Calculated properties

AgAu$_3$ (Pmm2, No. 25), at 4.5 GPa | r²SCAN+SOC | mean atomic volume: 16.8 Å³ per atom
dihafnium selenide (P6$_3$/mmc, No. 194) | BEEF-vdW | mean atomic volume: 21.1 Å³ per atom
ikunolite (Bi$_4$S$_3$) | GGA-PBEsol | mean atomic volume: 27.4 Å³ per atom [observed: volume 27.83 Å³/atom (diffraction)]
SrMg2SbBi (P3m1) | GGA-PBEsol | mean atomic volume: 30.5 Å³ per atom
NaKTeBr$_2$Cl$_4$ (C2, No. 5) | GGA-PBEsol | mean atomic volume: 32.6 Å³ per atom
AlIr (P3m1, No. 156) | WC | mean atomic volume: 14.4 Å³ per atom
CoNbSi (F-43m, No. 216), +3% uniaxial strain along [111] | rSCAN | mean atomic volume: 14.8 Å³ per atom
BaMg4Ga2Si (P4/mmm) | HSE12 | mean atomic volume: 24.0 Å³ per atom
MgHfZn6 (P4/mmm) | MS-B86bl | mean atomic volume: 16.1 Å³ per atom
tetragonal lead titanate (P4mm, No. 99), -1% uniaxial strain along [100] | r²SCAN | mean atomic volume: 13.3 Å³ per atom [observed: unstrained PbTiO3 (P4mm): volume 12.67 Å³/atom (158 K, diffraction)]
Ba2LaTaO6 (R-3), -1% biaxial strain in the (0001) plane | PET-OMat-S (machine-learned potential) | mean atomic volume: 16.4 Å³ per atom
SnHfO$_4$ (C2/c, No. 15) | r²SCAN | mean atomic volume: 11.3 Å³ per atom
Zn$_3$Si (P6$_3$/mmc, No. 194) | DFT-LDA | mean atomic volume: 14.3 Å³ per atom
AlHg$_3$La (I4mm, No. 107), -0.5% biaxial strain in the (001) plane | DFT-LDA | mean atomic volume: 22.8 Å³ per atom
Ga$_3$InAu$_4$Hf$_4$ (P-43m, No. 215) | PET-OMAD-S (machine-learned potential) | mean atomic volume: 20.3 Å³ per atom
ZrSrSi$_2$O$_7$ (C2, No. 5), +2% biaxial strain in the (001) plane | r²SCAN+D3(BJ) | mean atomic volume: 13.0 Å³ per atom [observed: unstrained ZrSrSi2O7 (P21/c): volume 13.28 Å³/atom (295 K, diffraction)]
AuK$_2$Cs$_2$Cl$_3$ (P4/mmm, No. 123) | HSE | mean atomic volume: 40.5 Å³ per atom
Rh3PtAl4 (Pmmm), at 1.5 GPa | r²SCAN | mean atomic volume: 13.4 Å³ per atom
Cu$_4$CdCaO$_6$ (Pmm2, No. 25) | PET-OMAD-S (machine-learned potential) | mean atomic volume: 12.0 Å³ per atom
BiTlMgCl$_6$ (P312, No. 149) | r²SCAN+rVV10+SOC | mean atomic volume: 29.8 Å³ per atom
Bi2Si2O7 (C2/m), at 6 GPa | optB88-vdW | mean atomic volume: 13.1 Å³ per atom
tungsten digermanide (I4/mmm, No. 139) | rSCAN | mean atomic volume: 15.1 Å³ per atom
hafnium tin carbide (R3m, No. 160) | PET-OMAD-S (machine-learned potential) | mean atomic volume: 17.0 Å³ per atom
Cd3ZnSe3Te (Cm), -0.75% uniaxial strain along [100] | MACE-MPA-0 (machine-learned potential) | mean atomic volume: 30.0 Å³ per atom
Y$_4$Te$_3$Se$_4$ (C2/m, No. 12) | DFT-LDA | mean atomic volume: 27.9 Å³ per atom
Lu3Ni2Au (P4/mmm) | HISS | mean atomic volume: 19.3 Å³ per atom
Cu3Sc3SiSe8 (P-4) | r²SCAN | mean atomic volume: 24.6 Å³ per atom
Na2Al2SSe3 (C2) | DFT-LDA | mean atomic volume: 23.9 Å³ per atom
NbTaCs$_2$O$_6$ (Imm2, No. 44) | r²SCAN | mean atomic volume: 17.9 Å³ per atom
AgCoEr (Imma, No. 74) | PET-OMat-S (machine-learned potential) | mean atomic volume: 17.9 Å³ per atom
4H-germanium, -0.8% uniaxial strain along [11-20] | DFT-LDA | mean atomic volume: 22.5 Å³ per atom [observed: unstrained Ge (Fd-3m): volume 22.63 Å³/atom (diffraction)]
hexagonal zinc selenide, -1.5% biaxial strain in the (10-10) plane | Stillinger-Weber (force field) | mean atomic volume: 22.4 Å³ per atom [observed: unstrained ZnSe (P63mc): volume 22.39 Å³/atom (diffraction)]